Compound & Symmetry & System & Method & Result & measured \\
\hline
YSc₂Al₂N₅ & R3m, no. 160 & - & PBE & lattice constant a 3.148 Å; lattice constant c 38.18 Å; density 4.602 g/cm³; mean distance to the nearest neighbour 2.190 Å & - \\
NbPtS₄ & C2/m, no. 12 & at 0.5 GPa & PBE+D3(BJ) & lattice constant a 12.30 Å; lattice constant b 3.474 Å; lattice constant c 5.945 Å; density 6.198 g/cm³; mean distance to the nearest neighbour 2.424 Å; shortest distance from Nb to its first shell of neighbours 2.450 Å & - \\
hexagonal BN & - & +1.2% biaxial strain parallel to (0001) & rVV10 & lattice constant a 2.549 Å; lattice constant c 6.667 Å; density 2.196 g/cm³; mean distance to the nearest neighbour 1.472 Å; shortest distance from B to its first shell of neighbours 1.472 Å; longest distance from B to its first shell of neighbours 1.472 Å & unstrained BN (h-BN, P63/mmc): a = 2.504, c = 6.66 Å (298 K, X-ray structural analysis), density 2.27 g/cm³ \\
ordered Hf₀.₁₂₅Zr₀.₈₇₅N & C2/m, no. 12 & - & PBEsol & lattice constant a 11.12 Å; lattice constant b 6.432 Å; lattice constant c 5.571 Å; density 8.207 g/cm³; mean distance to the nearest neighbour 2.257 Å; β of the conventional cell 109.4 ° & - \\
BiRuO₃ & R3c, no. 161 & +1% biaxial strain parallel to (0001) & PBEsol & lattice constant a 5.792 Å; lattice constant c 12.28 Å; density 9.996 g/cm³; mean distance to the nearest neighbour 2.109 Å; shortest distance from Bi to its first shell of neighbours 2.373 Å; longest distance from Bi to its first shell of neighbours 2.445 Å & - \\
ordered K₀.₅Na₀.₅Co₂Se₂ & C2/m, no. 12 & +0.75% biaxial strain parallel to (001) & PBE & lattice constant a 13.53 Å; lattice constant b 3.893 Å; lattice constant c 7.691 Å; density 5.248 g/cm³; mean distance to the nearest neighbour 2.538 Å; shortest distance from Co to its first shell of neighbours 2.336 Å & - \\
Mg₅Zn₂O₇ & R3̄m, no. 166 & - & PBEsol & lattice constant a 2.994 Å; lattice constant c 51.15 Å; density 4.571 g/cm³; mean distance to the nearest neighbour 2.106 Å; shortest distance from Mg to its first shell of neighbours 2.095 Å; longest distance from Mg to its first shell of neighbours 2.112 Å & - \\
C40 NbSi₂ & P6₄22, no. 181 & - & PBEsol & lattice constant a 4.769 Å; lattice constant c 6.567 Å; density 5.743 g/cm³; mean distance to the nearest neighbour 2.571 Å; shortest distance from Nb to its first shell of neighbours 2.602 Å; longest distance from Nb to its first shell of neighbours 2.812 Å & a = 4.785, c = 6.576 Å (CrSi2 type (C40), X-ray diffraction), density 5.66 g/cm³ (C40) \\
Ca2MnAlO5 & Ima2 & - & PBE+U & lattice constant a 14.89 Å; lattice constant b 5.593 Å; lattice constant c 5.335 Å & a = 14.953, b = 5.463, c = 5.231 Å (2 K, neutron powder diffraction, on the paper's own axes) \\
HfSiC₂ & P6₃mc, no. 186 & +1.5% biaxial strain parallel to (0001) & PBE & lattice constant a 3.358 Å; lattice constant c 11.10 Å; density 7.067 g/cm³; mean distance to the nearest neighbour 1.985 Å; shortest distance from C to its first shell of neighbours 1.899 Å; longest distance from C to its first shell of neighbours 2.213 Å & - \\
Pb₃S₂Se & P3̄m1, no. 164 & - & LDA & lattice constant a 4.185 Å; lattice constant c 10.24 Å; density 8.174 g/cm³; mean distance to the nearest neighbour 2.945 Å; shortest distance from S to its first shell of neighbours 2.932 Å; longest distance from S to its first shell of neighbours 2.934 Å & - \\
ordered Mg₀.₅Zn₀.₅O & Pm, no. 6 & -0.75% biaxial strain parallel to (001) & PBE & lattice constant a 5.193 Å; lattice constant b 3.277 Å; lattice constant c 11.46 Å; density 4.145 g/cm³; mean distance to the nearest neighbour 1.986 Å; shortest distance from Mg to its first shell of neighbours 1.974 Å & - \\